Computed values

Compound & Space group & System & Functional & Remark & Result & experimental value \\
\hline
PdRu6 & R-3m & - & r2SCAN meta-GGA & - & ρ_calc 12.31 g/cm^3; mean nearest-neighbor separation 2.644 Å; unit cell dimension a 2.684 Å; cell length c 46.24 Å; average distance from the Pd site to its 12 nearest neighbors 2.729 Å & - \\
BaPd2Zn5 & Immm, no. 71 & on the lattice of BaPd2Al5 & WC & - & average DOS within approximately ±0.2 eV of the Fermi level 0.454 states/eV per atom & - \\
Cd2Al2Te5 & P-3m1 & - & MACE-MPA-0+D3(BJ) (machine-learned potential) & - & K_0 31 GPa & - \\
ordered Zn0.25Hg0.75S & R3m, no. 160 & - & MN15 & - & computed lowest direct band-gap energy E_dir 2.165 eV & - \\
MgScNO & Pbcm, no. 57 & at 3 GPa & DD-r2SCANH & - & computed bandgap energy 3.3 eV & - \\
Ti5Te4 & I4/m & at 0.5 GPa & DFT (PBEsol) & - & average DOS within approximately ±0.2 eV of the Fermi level 0.730 states/eV per atom & - \\
Ni2AuIn2 & P3m1, no. 156 & at 4 GPa & r2SCAN+SOC & - & atomic volume 16 Å³/atom & - \\
Mg2Sn2STe3 & P4mm & - & DFT (PBEsol) & - & E_form -0.6 eV per atom & - \\
C2H6N10S2 & P-1, no. 2 & at 3 GPa & r2SCAN+D3(BJ)-ATM & - & atomic volume 9 Å³/atom & - \\
EuCo4P3 & P4/mmm & - & DFT (PBEsol) & - & unit cell dimension a 3.643 Å; cell length c 7.962 Å; ρ_calc 7.553 g/cm^3; mean nearest-neighbor separation 2.277 Å; shortest Co–X distance (X in the first shell) 2.166 Å; longest Co bond length in the first coordination shell 2.228 Å & - \\
9R perovskite barium metasilicate & - & +1.5% biaxial strain in the (0001) plane & rigid-ion Morse (force field) & - & atomic volume 13 Å³/atom & - \\
C2N4O4S3 & C2/c, no. 15 & - & rVV10 & - & minimum optical phonon frequency ω_min at the Γ point (imaginary modes negative) 40.01 1/cm & - \\
MoZn5 & P-62m & - & DFT (PBEsol) & - & atomic volume 14 Å³/atom & - \\
UAsTe & P4/nmm & - & DFT (PBEsol) & - & K_0 84 GPa & - \\
NaNCO & R3m, no. 160 & at 8 GPa & DFT (PBEsol) & - & unit cell dimension a 3.265 Å; cell length c 15.08 Å; ρ_calc 2.326 g/cm^3; mean nearest-neighbor separation 1.471 Å; shortest C–X distance (X in the first shell) 1.183 Å; longest C bond length in the first coordination shell 1.224 Å & NaNCO (F5_1 type, R3m) at ambient pressure: density = 1.937 g/cm³; NaNCO (R3m) at ambient pressure: a = 3.576, c = 15.1 Å \\
Rh5Pd2Zn & I4/mmm, no. 139 & - & MACE-MPA-0 (machine-learned potential) & - & K_0 199 GPa & - \\
Zr8Co2N & C2/m, no. 12 & - & DFT (PBEsol) & doubtful: the average over energy may be far from the value at the Fermi level itself, and can even change the other way & average DOS within approximately ±0.4 eV of the Fermi level 0.929 states/eV per atom & - \\
Cr3Si-type triniobium aluminide & - & -1% uniaxial strain along [001] & DFT (PBEsol) & - & atomic volume 17 Å³/atom & - \\
Be2AsN3 & Cmc2_1, no. 36 & - & DFT (PBEsol) & - & computed lowest direct band-gap energy E_dir 3.678 eV & - \\
CaIn2S4 & R3m & - & r2SCAN+D3(BJ) & - & atomic volume 25 Å³/atom & CaIn2S4 (Fd-3m): volume = 22.33 Å³/atom (diffraction) \\
Sr4SbAsBr2 & I-4m2, no. 119 & - & PET-OMat-S (machine-learned potential) & - & Voigt–Reuss–Hill shear modulus 15.38 GPa; VRH-averaged elastic modulus E 37.93 GPa; C11 68.17 GPa; C12 15.45 GPa; C13 11.61 GPa; C33 24.92 GPa & - \\
Bi7O5F11 & C2, no. 5 & - & SevenNet-l3i5 (machine-learned potential) & - & E_form -2.1 eV per atom & - \\
y-YDS & - & +0.5% biaxial strain in the (010) plane & HSE06 hybrid DFT & - & computed lowest direct band-gap energy E_dir 7.151 eV & - \\
TaMo2Si2C5 & P3m1, no. 156 & - & DFT (PBEsol) & - & average DOS within approximately ±0.2 eV of the Fermi level 0.564 states/eV per atom & - \\